Al2NP (space group P3m1, no. 156)
functional: GGA-PBEsol
remark: doubtful: it includes the strain energy of another functional's geometry
energy of formation: -0.7 eV/atom

ordered Sn0.5Ge0.25Si0.25 (space group R3m, no. 160)
functional: PET-MAD-S 1.6 (machine-learned potential)
energy of formation: 0.1 eV/atom

eta-AuSn4 (space group Ccce, no. 68)
functional: GGA-PBE
remark: doubtful: it includes the strain energy of another functional's geometry
energy of formation: 0.0 eV/atom
expt.: AuSn4 (Aea2): formation enthalpy = -39.5 kJ/mol (solution calorimetry)

CuPt-ordered In0.5Ga0.5Sb
functional: LDA
remark: doubtful: it includes the strain energy of another functional's geometry
energy of formation: -0.1 eV/atom